First-principles data

Calculations on distorted rutile MoO<sub>2</sub> with r2SCAN+D4 yield a lattice constant a of 5.526 Å, a lattice constant b of 4.864 Å, a lattice constant c of 5.626 Å and a cell angle β of 120.21 degrees. Experiment gives MoO2 (P21/c) a = 4.86, c = 2.79 Å (distorted rutile, rutile-type subcell of distorted structure, on the paper's own axes).
With B3LYP, we obtain for ThSi [Pnma] a lattice constant a of 7.924 Å, a lattice constant b of 4.296 Å and a lattice constant c of 5.984 Å. Experimentally, it has a = 7.88, b = 4.15, c = 5.89 Å (diffraction, on the paper's own axes).
With r2SCAN0, we obtain for rhombohedral Bi<sub>2</sub>Se<sub>3</sub> [R-3m] a volume of 29.8 Å³/atom. As measured, it has a volume of 28.38 Å³/atom (diffraction).
With optB88-vdW, we obtain for CsIO<sub>3</sub> [R3m] an energy of formation of -1.13 eV/atom. As measured, CsIO3 (phase not stated) has a formation enthalpy of -526.3 kJ/mol (298 K).
Calculations on AgAlTe<sub>2</sub> [I-42d] with r2SCAN, corrected for spin-orbit coupling yield an energy of formation of -0.43 eV/atom.
With PBE0, we obtain for perovskite KCuF3 [I4/mcm] a spin moment of Cu of 0.81 μB. Experiment gives it an ordered moment of 0.49 μB (for Cu).
Calculations on PbTaSe2 [P-6m2] with r2SCAN+rVV10, corrected for spin-orbit coupling yield an energy of formation of -0.76 eV/atom.
Calculations on Ti<sub>2</sub>AlN MAX phase with r2SCAN+D3 yield an elastic constant C33 of 324 GPa, an elastic constant C44 of 145 GPa and an elastic constant C66 of 138 GPa.
With LAK, we obtain for Ti<sub>3</sub>AlC<sub>2</sub> [P6<sub>3</sub>/mmc] a bulk modulus of 169 GPa. Experimentally, it has a bulk modulus of 165 GPa (295 K).
Calculations on calomel (HgCl) with vdW-DF-cx yield a lattice constant a of 4.439 Å and a lattice constant c of 10.987 Å. Experiment gives it a = 4.478, c = 10.91 Å (calomel, tetragonal).
Calculations on NiNb<sub>2</sub>O<sub>6</sub> [Pbcn] with r2SCAN+U yield a spin moment of Ni of 1.70 μB.
With DFT (PBEsol), we obtain for 2H-GaS a longitudinal speed of sound of 3.31 km/s, a transverse speed of sound of 1.99 km/s and a Debye temperature of 171 K. When GaS (P63/mmc) is measured, the Debye temperature is 215 K (hexagonal).